Calculated properties

Q: What does r²SCAN give for Ta2Co2Ag (space group P4/mbm)?
A: The single-crystal elastic constant C33 is 358.1 GPa, the single-crystal elastic constant C44 is 89.15 GPa, the Poisson's ratio (Hill) is 0.320, the longitudinal sound speed in the polycrystalline material is 4.904 km s⁻¹, the speed of sound (shear waves, polycrystal) is 2.521 km s⁻¹ and the elastic Debye temperature θ_D is 344.1 K.

Task: estimate the r²SCAN result for Cd4Cu2S5O (space group C2/m) (remark: doubtful: it includes the strain energy of another functional's geometry).
Answer: formation energy per atom -0.44 eV/atom

Q: What does PBEsol give for monoclinic Mg3Y4Co2 (space group P2/m)?
A: The mean density of states in a window of roughly ±0.2 eV centred on E_F is 0.898 states/eV per atom, the G_H is 24.38 GPa, the Young's modulus (Voigt–Reuss–Hill average) is 62.92 GPa, the Poisson's ratio (Hill) is 0.290, the longitudinal sound speed in the polycrystalline material is 4.343 km s⁻¹ and the speed of sound (shear waves, polycrystal) is 2.360 km s⁻¹.

Task: estimate the WC result for cubic YGaBr6 (space group Fm-3m).
Answer: calculated minimum vertical band gap 0.786 eV

Task: estimate the MACE-MPA-0 (machine-learned potential) result for tetragonal Ca2ScCu4Ge3 (space group P-4m2) (remark: without LO-TO splitting).
Answer: highest-frequency Γ mode without LO–TO splitting 233 cm^-1

Q: What does evGW0@r2SCAN give for InGaAlSb3 (space group Cm) (+3% uniaxial strain along [001])?
A: The calculated E_g is 1.03 eV.

Q: What does rSCAN give for cubic RhLi7 (space group Fm-3m) ([001]–[110] shear strain: +3.38%)?
A: The calculated E_g is 0.00 eV.

Task: estimate the PET-OMat-S (machine-learned potential) result for Ti4WMn5 (space group P4/mmm).
Answer: lowest optical phonon frequency at Γ (imaginary shown as negative) 54.16 cm^-1

Task: estimate the PBEsol result for tetragonal Zr3Fe2Rh (space group P4/mmm).
Answer: length of lattice vector a 3.173 Å, c-axis length 9.535 Å, crystal density 8.444 g cm⁻³ and ⟨d_NN⟩ 2.723 Å

Q: What does LDA give for tetragonal Ge2Sn3ZnO6 (space group P4mm) (remark: doubtful: it includes the strain energy of another functional's geometry)?
A: The formation energy per atom is -1.47 eV/atom.

Task: estimate the PBEsol result for orthorhombic Ta3Cu5 (space group Cmmm).
Answer: calculated E_g 0.00 eV

Task: estimate the HISS result for trigonal Ga2Al2As3Sb (space group P3m1).
Answer: average volume per atom 24.0 A^3/atom

Task: estimate the LDA result for rhombohedral Ta3WCo8 (space group R3m) (spin-polarized, FM).
Answer: calculated E_g 0.00 eV

Q: What does PET-OMAD-S (machine-learned potential) give for rhombohedral Sn2Ge2C3 (space group R3m) (remark: without LO-TO splitting)?
A: The highest-frequency Γ mode without LO–TO splitting is 1073 cm^-1.

Q: What does SCAN give for TaNbCo3Al3 (space group P4mm) (remark: doubtful: the average over energy may be far from the value at the Fermi level itself, and can even change the other way)?
A: The mean density of states in a window of roughly ±0.2 eV centred on E_F is 0.837 states/eV per atom.

Q: What does PET-OMat-S+D3(BJ) (machine-learned potential) give for monoclinic RuO4 (space group C2/c) (at p = 1 GPa)?
A: The average volume per atom is 14.7 A^3/atom.

Task: estimate the PBEsol result for tetragonal Zn2HfSe4 (space group I-42m).
Answer: average volume per atom 25.2 A^3/atom

Task: estimate the HSE06@PBE result for rutile MgF2 (space group P42/mnm) (biaxial ε_∥ = -1%, (001) plane).
Answer: calculated E_g 9.52 eV
As measured, unstrained MgF2 (P42/mnm) has a band gap of 12.4 eV (reflectance).

Task: estimate the mBEEF result for orthorhombic Sc4Bi3Se (space group Cmmm) (remark: doubtful: it includes the strain energy of another functional's geometry).
Answer: formation energy per atom -0.97 eV/atom

Task: estimate the PET-MAD-S 1.6 (machine-learned potential) result for tetragonal RaAgSCl (space group P4/nmm).
Answer: G_H 4.97 GPa, Young's modulus (Voigt–Reuss–Hill average) 14.35 GPa, single-crystal elastic constant C11 54.73 GPa, single-crystal elastic constant C12 36.18 GPa, single-crystal elastic constant C13 34.56 GPa and single-crystal elastic constant C33 56.13 GPa

Q: What does SevenNet-l3i5 (machine-learned potential) give for hexagonal Zr6RuCd2 (space group P-62m)?
A: The lowest optical phonon frequency at Γ (imaginary shown as negative) is 40.57 cm^-1.

Task: estimate the rev-vdW-DF2 result for hexagonal InAl3S4 (space group P63mc) (biaxial ε_∥ = +2%, (0001) plane).
Answer: calculated minimum vertical band gap 1.661 eV

Task: estimate the PBEsol result for Co2Ru2NiAg (space group Amm2).
Answer: formation energy per atom 0.33 eV/atom

Task: estimate the rMS-RPBEl result for orthorhombic LaPtGa2 (space group Cmmm) (-4.5% equibiaxial strain in (010), other strain components zero).
Answer: calculated E_g 0.00 eV